Simulation summary

According to RPBE, PtPdNiSi (space group #26) has a density of states within about 0.2 eV of the Fermi level of 0.567 states/eV per atom. At the DFT-PBE level, CoCu₂ (space group #139) shows a density of states within about 0.2 eV of the Fermi level of 0.793 states/eV per atom, a mean Fermi velocity of 3.600 10⁵ m/s, a spin polarisation near the Fermi level of -60.36 % and a largest spin moment on one atom of 1.591 μB. According to DFT-PBEsol, cubic Laves phase CaAl₂ (at 1 GPa) has a density of states within about 0.2 eV of the Fermi level of 0.451 states/eV per atom and a melting point of 1515 K. Measurements on CaAl2 (Fd-3m) at ambient pressure find a melting point of 1352 K. According to DFT-PBE, Ru2Cu2Al (space group I4/mmm) has a density of states within about 0.2 eV of the Fermi level of 1.073 states/eV per atom. According to AM05, TiTaRu₂ (space group #123) has a density of states within about 0.2 eV of the Fermi level of 0.771 states/eV per atom and a mean Fermi velocity of 3.451 10⁵ m/s. According to DFT-PBE, NiFe (space group #166) has a density of states within about 0.2 eV of the Fermi level of 0.828 states/eV per atom, a mean Fermi velocity of 3.746 10⁵ m/s, a spin polarisation near the Fermi level of -59.07 % and a largest spin moment on one atom of 2.565 μB. Experiment gives Fe0.5Ni0.5 (alloy, Fm-3m) an ordered moment of 2.54 μB (single crystal, for Fe, 300 K, disordered, neutron scattering). At the WC level, ZrAu2 (space group I4/mmm) shows a density of states within about 0.2 eV of the Fermi level of 0.545 states/eV per atom and a mean Fermi velocity of 2.495 10⁵ m/s. According to DFT-PBEsol, ScNi₅ (space group #191) (-2.4% uniaxial strain along [0001], other dimensions held) has a density of states within about 0.2 eV of the Fermi level of 0.978 states/eV per atom, a spin polarisation near the Fermi level of -26.69 % and a largest spin moment on one atom of 0.372 μB. At the DFT (r2SCAN) level, WN (space group #194) (at 8 GPa) shows a density of states within about 0.2 eV of the Fermi level of 0.377 states/eV per atom and a mean Fermi velocity of 8.496 10⁵ m/s. According to DFT-PBEsol, an atomically thin sheet of TiSnS₄ has a density of states within about 0.2 eV of the Fermi level of 0.144 states/eV per atom. According to DFT-PBE, Fe₃Co₂Ni (space group #123) has a density of states within about 0.2 eV of the Fermi level of 1.021 states/eV per atom, a spin polarisation near the Fermi level of -72.80 % and a largest spin moment on one atom of 2.758 μB. According to DFT (r2SCAN), Sr4In2PN (space group Amm2) (remark: doubtful: the average over energy may be far from the value at the Fermi level itself, and can even change the other way) has a density of states within about 0.2 eV of the Fermi level of 0.453 states/eV per atom. According to revPBE, MnRuCo2Pb2 (space group P-3m1) has a density of states within about 0.2 eV of the Fermi level of 0.552 states/eV per atom, a spin polarisation near the Fermi level of 17.41 % and a largest spin moment on one atom of 3.380 μB. According to TPSS, Co₂Ag₂Al₃ (space group #8) (+2% uniaxial strain along [001]) has a density of states within about 0.2 eV of the Fermi level of 0.474 states/eV per atom. According to DFT (r2SCAN), Pd₃CoB₄ (space group #6) (on the lattice of Fe3CoB4) has a density of states within about 0.2 eV of the Fermi level of 0.380 states/eV per atom. At the DFT-PBEsol level, an atomically thin sheet of Ta₂Nb₂OSe₇ shows a density of states within about 0.2 eV of the Fermi level of 0.456 states/eV per atom. At the DFT-PBE level, an atomically thin sheet of ordered Ti₀.₅Hf₀.₅SSe (remark: doubtful) shows a density of states within about 0.2 eV of the Fermi level of 0.097 states/eV per atom. At the r2SCAN+D3(BJ) level, InS (space group P63/mmc) (started as wurtzite) shows a density of states within about 0.2 eV of the Fermi level of 0.465 states/eV per atom and a mean Fermi velocity of 5.869 10⁵ m/s. According to DFT-PBEsol, Fe₂Ni (space group #139) has a density of states within about 0.2 eV of the Fermi level of 0.787 states/eV per atom, a mean Fermi velocity of 3.611 10⁵ m/s, a spin polarisation near the Fermi level of -16.52 % and a largest spin moment on one atom of 2.408 μB. According to DFT-PBEsol, Si₄C (space group #8) (+1% biaxial strain in the (0001) plane, other dimensions held) has a density of states within about 0.2 eV of the Fermi level of 0.131 states/eV per atom, an energy relative to the unstrained cell of 1.998 meV/atom and a mean in-plane stress, positive in tension of 2.162 GPa. At the DFT-PBEsol level, K2PtCl6-type Rb₂WCl₆ shows a density of states within about 0.2 eV of the Fermi level of 1.148 states/eV per atom. At the PW91 level, Ta₂MoVC₄ (space group #12) (-1% biaxial strain in the (001) plane) shows a density of states within about 0.2 eV of the Fermi level of 0.369 states/eV per atom. At the DFT-PBEsol level, BAl₃Sb₄ (space group #25) (at 4.5 GPa) shows a density of states within about 0.2 eV of the Fermi level of 0.363 states/eV per atom. At the DFT (LDA) level, SnS₂ (space group #194) (remark: doubtful) shows a density of states within about 0.2 eV of the Fermi level of 0.206 states/eV per atom.